AlCo3Pt2 in P2/m; PBE; a: 5.852 angstrom; lattice constant b: 3.767 angstrom; lattice constant c: 7.432 angstrom; ∠(a, c) of the conventional cell: 107.1 degrees
AgCoCu2 in P3m1, cobalt-site iron, dopant: Fe, 25%; r2SCAN; a: 2.640 angstrom; lattice constant c: 8.659 angstrom; mean dopant-site bond length (CN = 12): 2.655 angstrom; lattice volume change on a per-atom basis: 0.560 %
pyrophanite (MnO3Ti), titanium-site antimony, on 1 of 8 sublattice sites; PBE; a: 5.195 angstrom; lattice constant c: 14.35 angstrom; mean dopant-site bond length (CN = 6): 2.148 angstrom; lattice volume change on a per-atom basis: 2.208 %
CIn2S in R3m; PBE; a: 3.851 angstrom; lattice constant c: 20.16 angstrom
NbMo2TaS8 in P-6m2; PBE+D3(BJ); a: 3.226 angstrom; lattice constant c: 23.98 angstrom
CoNi3Si4 in Pm, silicon-site germanium (site 3 of 4), on 1 of 16 sublattice sites; PBEsol; a: 5.131 angstrom; lattice constant b: 3.266 angstrom; lattice constant c: 5.628 angstrom; mean dopant-site bond length (CN = 8): 2.440 angstrom; lattice volume change on a per-atom basis: 0.691 %
Li6Pb2Pt in P-62m, lead-site antimony, on 1 of 6 sublattice sites; PBEsol; a: 7.774 angstrom; lattice constant c: 3.125 angstrom; lattice volume change on a per-atom basis: -0.155 %
Pb4SnTe5 in C2/m; PBEsol; a: 15.04 angstrom; lattice constant b: 4.533 angstrom; lattice constant c: 11.11 angstrom
normal spinel Mg2O4Ti; PBE; a: 8.461 angstrom; vs experiment: a = 8.45 Å (cubic spinel, ceramic, as sintered, X-ray diffraction)
Hf3Ge3N8 in R3, S substituting for N (next to 3 Ge), 1 in 16; PBE; a: 10.47 angstrom; lattice constant c: 6.327 angstrom; mean dopant-site bond length (CN = 3): 2.423 angstrom; lattice volume change on a per-atom basis: 4.953 %
NiAl in R-3m, Cd substituting for Al, 1 in 16; PBE; a: 2.751 angstrom; lattice constant c: 11.75 angstrom; mean dopant-site bond length (CN = 12): 2.703 angstrom; lattice volume change on a per-atom basis: 1.764 %
HfZr in P-6m2; PBEsol; a: 3.172 angstrom; lattice constant c: 5.053 angstrom
Ga3InSe4 in P21/m; r2SCAN+D3(BJ); a: 6.624 angstrom; lattice constant b: 3.813 angstrom; lattice constant c: 16.34 angstrom; ρ: 5.150 g/cm3; nearest-neighbor distance averaged over all atoms: 2.472 angstrom; ∠(a, c) of the conventional cell: 90.08 degrees
HfS4Zr in P-3m1, sulfur-site arsenic (next to 3 Hf), doped at 1 in 16, biaxially strained by +1.5% in the (0001) plane; PBE+D3(BJ); a: 3.670 angstrom; lattice constant c: 11.30 angstrom; mean dopant-site bond length (CN = 3): 2.691 angstrom; lattice volume change on a per-atom basis: -0.774 %
hexagonal GaInO3 in P63/mmc, indium-site tin, on 1 of 6 sublattice sites; LDA; a: 3.302 angstrom; lattice constant c: 12.07 angstrom; mean dopant-site bond length (CN = 6): 2.106 angstrom; lattice volume change on a per-atom basis: 1.161 %
MgO2Zn in R3m, magnesium-site yttrium (site 1 of 2), on 1 of 8 sublattice sites; PBEsol; a: 3.280 angstrom; lattice constant c: 31.71 angstrom; mean dopant-site bond length (CN = 4): 2.122 angstrom; lattice volume change on a per-atom basis: 3.696 %
Ga3InSe3Te in P1, gallium-site germanium (site 5 of 6), on 1 of 12 sublattice sites; PBE+D3(BJ); a: 3.958 angstrom; lattice constant b: 6.776 angstrom; lattice constant c: 16.64 angstrom; mean dopant-site bond length (CN = 4): 2.561 angstrom; lattice volume change on a per-atom basis: 0.568 %
MgB2Si2 in P21/c; r2SCAN; a: 3.398 angstrom; lattice constant b: 7.147 angstrom; lattice constant c: 6.601 angstrom
BaMgSe2 in R-3m, selenium-site arsenic, on 1 of 14 sublattice sites; PBE; a: 4.337 angstrom; lattice constant c: 20.97 angstrom; mean dopant-site bond length (CN = 3): 2.860 angstrom; lattice volume change on a per-atom basis: 0.255 %
AsNbP in C2/m; PBE; a: 9.127 angstrom; lattice constant b: 3.336 angstrom; lattice constant c: 7.749 angstrom; ρ: 6.356 g/cm3; nearest-neighbor distance averaged over all atoms: 2.565 angstrom; ∠(a, c) of the conventional cell: 118.3 degrees
SiSn in R3m, tin-site antimony (site 4 of 5), dopant: Sb, 5%; PBEsol; a: 4.231 angstrom; lattice constant c: 51.97 angstrom; mean dopant-site bond length (CN = 4): 2.808 angstrom; lattice volume change on a per-atom basis: 0.119 %
MoN4Nb3 in Pmm2, niobium-site antimony (site 3 of 3), dopant: Sb, 16.7%; r2SCAN; a: 2.935 angstrom; lattice constant b: 5.899 angstrom; lattice constant c: 5.120 angstrom; mean dopant-site bond length (CN = 6): 2.403 angstrom; lattice volume change on a per-atom basis: 3.929 %
CGe7 in P-43m; PBEsol; a: 5.413 angstrom
M'-YTaO4 in P2/c; PBE; a: 5.144 angstrom; lattice constant b: 5.535 angstrom; lattice constant c: 5.326 angstrom; ρ: 7.358 g/cm3; nearest-neighbor distance averaged over all atoms: 1.991 angstrom; ∠(a, c) of the conventional cell: 96.51 degrees; vs experiment: a = 5.11, c = 5.292 Å (XRD, on the paper's own axes); YTaO4 (M' monoclinic, P2/c): density 7.55 g/cm³ (lightly doped phosphor)